| crystal | symmetry | system | observed | method | remark | result |
|---|---|---|---|---|---|---|
| TiAlPbLaO6 | No. 131 | under biaxial strain of -3% in the (001) plane, other dimensions fixed | - | DFT-r2SCAN | doubtful | electron effective mass m* 1.32 m_0 |
| Mn3RhN (manganese rhodium nitride) | No. 221 | pressure: 3 GPa | - | DFT-PBE | - | softest optical mode frequency at q = 0 (negative if unstable) -106.5 cm⁻¹ |
| Ba3MgNb2O9 (barium magnesium niobium oxide) | No. 164 | - | - | optB86b-vdW | doubtful | hole effective mass (harmonic mean over directions) 1.288 m_0 |
| cubic NbN | - | - | volume = 10.50 Å³/atom (diffraction) | SevenNet-0 (machine-learned potential) | - | average volume per atom 11.0 Å³/atom |
| CuCs2SbF6 | No. 123 | - | - | DFT-PBEsol | - | second-order elastic constant C44 12.31 GPa; Poisson's ratio ν_H in the Hill approximation 0.294; isotropic aggregate V_P 3.082 km/s; speed of sound (shear waves, polycrystal) 1.664 km/s; elastic Debye temperature θ_D 206.0 K |
| AuInO2 (gold indium oxide) | No. 123 | - | - | r2SCAN+D3(BJ) | - | average volume per atom 14.7 Å³/atom |
| Sr2MgWO6 | I4/m | +0.8% uniaxial strain along [001] | - | DFT-PBEsol | doubtful | hole effective mass (harmonic mean over directions) 2.005 m_0 |
| Si3CGe2 | No. 156 | +2.25% equibiaxial strain in (0001) | - | DFT-PBEsol | - | average volume per atom 18.1 Å³/atom |
| TiSiO4 | No. 65 | uniaxial strain ε = -1.5% along [100] | - | DFT-PBE | without LO-TO splitting | highest optical phonon frequency at Γ 838 cm⁻¹ |
| Ti3Ge2Si | No. 194 | - | - | PET-OMAD-S (machine-learned potential) | without LO-TO splitting | highest optical phonon frequency at Γ 377 cm⁻¹ |
| Ta2CrN3 (tantalum chromium nitride) | No. 189 | pressure: 12 GPa | - | DFT-PBEsol | - | magnetic moment per atom 0.24 μ_B/atom |
| Ta3Si5C8 | No. 81 | - | - | PET-OMAD-S (machine-learned potential) | - | average volume per atom 11.8 Å³/atom |
| Pt-Pd-Au-In compound PtPdAuIn | No. 25 | +1% equibiaxial strain in (001) | - | DFT-PBE | - | average volume per atom 17.4 Å³/atom |
| SnBaP2O8 | No. 12 | uniaxial strain ε = -1.5% along [010] | unstrained SnBaP2O8 (C2/m): volume = 14.13 Å³/atom (293 K, diffraction) | MACE-MPA-0 (machine-learned potential) | - | average volume per atom 14.9 Å³/atom |
| Sc2In2GaN5 | R3m | - | - | DFT-PBEsol | - | hole effective mass (harmonic mean over directions) 0.451 m_0 |
| SbTaSe4 | No. 65 | - | - | DFT-PBEsol | without LO-TO splitting | highest optical phonon frequency at Γ 229 cm⁻¹ |
| Cu3FeSi4 (copper iron silicide) | No. 146 | pressure: 7.5 GPa | - | PET-MAD-S 1.6 (machine-learned potential) | - | average volume per atom 11.5 Å³/atom |
| Ca2Ti2MnO8 (calcium titanium manganese oxide) | No. 12 | under biaxial strain of +2% in the (001) plane, other dimensions fixed | - | DFT-PBEsol | - | softest optical mode frequency at q = 0 (negative if unstable) 56.39 cm⁻¹ |
| RuMo2Si6 (ruthenium molybdenum silicide) | No. 164 | - | - | MACE-MPA-0 (machine-learned potential) | - | average volume per atom 14.9 Å³/atom |
| HfO2 (hafnium oxide) | No. 137 | - | HfO2 (P21/c): volume = 11.53 Å³/atom (diffraction) | DFT-PBE | - | average volume per atom 11.2 Å³/atom |
| chlorargyrite (AgCl) | - | uniaxial strain ε = +0.8% along [001] | unstrained AgCl (Fm-3m): volume = 21.33 Å³/atom (diffraction) | DFT-PBE | - | average volume per atom 22.1 Å³/atom |
| GeS | No. 216 | - | GeS (Pnma): volume = 20.48 Å³/atom (diffraction) | DFT-r2SCAN | - | average volume per atom 27.6 Å³/atom |
| ordered Hg0.25Cd0.25Zn0.5O | No. 156 | - | - | PET-OMat-S (machine-learned potential) | - | incompressibility 98 GPa |
| NiAs-type CrSb | P63/mmc | - | - | DFT-PBE | - | magnetic moment per atom 1.40 μ_B/atom |